1. SrCdRuO4 [I4mm]: MACE-MPA-0 (machine-learned potential) (remark: without LO-TO splitting) ω_max(Γ) 684 cm^-1
2. hexagonal Mo3ReS8 [P-6m2], -3% uniaxial strain parallel to [1-100]: PBE+D3(BJ) average Poisson strain 0.583 %
3. AuCu3 [P-6m2]: AM05 formation energy from the elements 0.07 eV per atom; vs measured: AuCu3 (Pm-3m): formation enthalpy -0.074 eV/atom (320 K)
4. orthorhombic Hg2ZnTe3 [Imm2]: LDA V/N 31.0 Å³ per atom
5. hexagonal Ni7Al2Ga2 [P-6m2]: PBE calculated density 7.309 g/cm^3, mean nearest-neighbour (NN) spacing 2.377 angstrom, length of lattice vector a 4.010 angstrom, lattice parameter c 9.857 angstrom, mean bond length between the Ga site and its 10 nearest neighbours 2.537 angstrom
6. trigonal SnZrNb2S8 [P3m1]: PBE+D3(BJ) length of lattice vector a 3.494 angstrom, lattice parameter c 22.95 angstrom, calculated density 4.463 g/cm^3, mean nearest-neighbour (NN) spacing 2.517 angstrom
7. Ga2TeSe [P-3m1]: r²SCAN+D3(BJ) calculated Eg (direct) 0.688 eV; vs measured: GaTe0.5Se0.5 (alloy, monoclinic, C2/m): band gap 1.8 eV (nanostructure, photoluminescence)
8. orthorhombic ordered Hf0.5Zr0.5O2 [Pmmn], +3% uniaxial strain parallel to [010]: PET-OMAD-S (machine-learned potential) energy relative to the unstrained structure 7.222 meV per atom, uniaxial stress σ (positive in tension) 7.078 GPa
9. orthorhombic ScBN2 [Amm2]: SevenNet-0 (machine-learned potential) V/N 9.7 Å³ per atom
10. Ti3C2Si [P63/mmc]: r2SCAN V/N 12.0 Å³ per atom; vs measured: volume 11.89 Å³/atom (diffraction)
11. monoclinic zirconium tetrabromide [P2/c], biaxially strained by +3% in the (001) plane, cell otherwise fixed: r²SCAN+D3(BJ) mean nearest-neighbour (NN) spacing 2.553 angstrom, shortest Br–neighbor distance in the first coordination shell 2.482 angstrom, longest Br–X distance (X = first-shell neighbor) 2.836 angstrom
12. tetragonal ZnGeSe2 [P4mm]: r²SCAN+rVV10 calculated band gap Eg 0.00 eV